Computed values

With PBE, we obtain for orthorhombic calcium ferrate(IV) a largest local moment of 2.63 Bohr magnetons, a magnetic polarization J of 0.74 T, an absolute value of the spin polarization at E_F of 24 % and a min(E_non-FM) − E_FM of 25 meV per magnetic atom. Measurements on it find an ordered moment of 3.5 μB (for Fe, the larger of two Fe moments, in a spiral model, at 15 K, by neutron diffraction, on a powder). Calculations on Mn5Fe2S8 [P-4] with r²SCAN+rVV10 yield a splitting between majority- and minority-spin CBMs of 0.82 eV.